{"compound": "CuLaS₂", "space_group": "P3m1", "system": "(112̄0) surface, 8.1 Å thick film", "method": "HSE12", "calculated direct gap Eg,dir [eV]": 3.145}
{"compound": "Co₃GeY₂", "space_group": "P6₃/mmc", "method": "DFT (PBEsol)", "lowest optical-branch frequency at the BZ center (negative for an imaginary mode) [cm-1]": 85.17}
{"compound": "tetragonal potassium manganese fluoride", "space_group": "I4/mcm", "method": "PBEsol+DMFT", "maximum dynamically screened moment of a d shell in the paramagnetic state [μB]": 4.910, "max. instantaneous d moment [μB]": 4.919}
{"compound": "Al₄HfTa", "space_group": "F4̄3m", "system": "point defect Al_Hf⁰, 48-atom supercell, referenced to the pure elements", "method": "optPBE-vdW", "formation energy E_f [eV]": 1.56}
{"compound": "In₂N₈Sc₃Y₃", "space_group": "P2/m", "method": "r2SCAN meta-GGA", "V/N [Å^3/atom]": 13.0}
{"compound": "IrPTe", "space_group": "Pbca", "system": "point defect As_P, 1/8 substitution", "method": "r2SCAN+rVV10", "ΔE_sub [eV]": 0.31}
{"compound": "Al₅Zn₂Zr", "space_group": "P1̄", "method": "DFT-LDA", "density of states N(E) averaged over approximately EF ± 0.4 eV [states/eV per atom]": 0.312}
{"compound": "TiSi (titanium monosilicide)", "space_group": "Cmmm", "method": "r2SCAN meta-GGA", "length of lattice vector a [Å]": 3.655, "b [Å]": 4.134, "unit-cell parameter c [Å]": 3.805, "volumetric mass density [g/cm^3]": 4.388, "mean NN distance [Å]": 2.638, "shortest interatomic contact [Å]": 2.638, "experiment": "TiSi (orthorhombic, Pnma): density = 4.24 g/cm³"}
{"compound": "V4Co5RhPt2", "space_group": "Cm", "method": "MACE-MPA-0 (machine-learned potential)", "E_form [eV/atom]": -0.25}
{"compound": "CoC4N2H4Cl2", "space_group": "Cmmm", "method": "PBEsol+SOC", "net spin moment [μ_B/atom]": 0.23}
{"compound": "La₅Pb₃Sb", "space_group": "P6₃/mcm", "system": "point defect Vac_La⁰ (7-fold site), 36 atoms/cell", "method": "r2SCAN meta-GGA", "mean radial shift ⟨Δr⟩ of the defect's first neighbours (negative if inward) [Å]": 0.030, "largest displacement magnitude among host-lattice atoms [Å]": 0.564}
{"compound": "mitrofanovite Pt₃Te₄", "system": "point defect Rh_Pt (next to 3 Pt and 3 Te), 8.33% Rh doping", "method": "AM05", "density of states N(E) averaged over approximately EF ± 0.4 eV [states/eV per atom]": 0.366}
{"compound": "Sc₂SrTe₄", "space_group": "P2₁/m", "method": "HSE06 hybrid DFT", "calculated width of the largest electronic gap close to EF [eV]": 0.776, "calculated gap between the highest occupied and lowest unoccupied levels [eV]": 0.776}
{"compound": "PtSe₃TeV", "space_group": "Pm", "method": "rVV10", "net spin moment [μ_B/atom]": 0.17}
{"compound": "AuBa₃", "space_group": "Cmcm", "method": "TM", "remark": "doubtful: it includes the strain energy of another functional's geometry", "E_form [eV/atom]": -0.28}
{"compound": "As₃In₅PSb", "space_group": "Imm2", "method": "PET-OMat-S (machine-learned potential)", "remark": "without LO-TO splitting", "highest-frequency Γ mode without LO–TO splitting [cm-1]": 277}
{"compound": "chalcopyrite copper aluminum diselenide", "system": "point defect In_Cu, 1/10 substitution", "method": "PBEsol0+SOC", "calculated width of the largest electronic gap close to EF [eV]": 1.800, "calculated gap between the highest occupied and lowest unoccupied levels [eV]": 1.800, "experiment": "undoped CuAlSe2 (I-42d): band gap = 2.6 eV"}
{"compound": "Co₂B (dicobalt boride)", "space_group": "I4/mcm", "method": "PBEsol+SOC", "net spin moment [μ_B/atom]": 0.63, "experiment": "net moment = 0.54 μB/atom (at a low temperature, by magnetometry, on a single crystal)"}
{"compound": "SrPd6Sb4", "space_group": "P-6m2", "system": "neutral Pd vacancy (11-fold site), 33-atom cell", "method": "GAM", "density of states N(E) averaged over approximately EF ± 0.4 eV [states/eV per atom]": 0.505}
{"compound": "ZrRh3Zn2", "space_group": "P-3m1", "system": "V substituting for Zr, 1 in 6", "method": "DFT-LDA", "density of states N(E) averaged over approximately EF ± 0.4 eV [states/eV per atom]": 0.402}
{"compound": "chalcopyrite CdSnAs2", "space_group": "I-42d", "system": "Ag substituting for Sn, 1 in 8", "method": "r2SCAN meta-GGA", "ΔE_sub [eV]": 2.25}
{"compound": "HfP₄Zr₃", "space_group": "P3m1", "system": "point defect Vac_P⁰ (site 4 of 4), 32-atom supercell, referenced to the pure elements", "method": "r2SCAN+D3(BJ)", "formation energy E_f [eV]": 4.34}
{"compound": "Al₃Cu₂Ni₂", "space_group": "R3m", "method": "r2SCAN+rVV10", "calculated bandgap energy [eV]": 0.00}
{"compound": "As₂Co₃PSc₆", "space_group": "C2", "method": "r2SCAN meta-GGA", "E_form [eV/atom]": -0.88}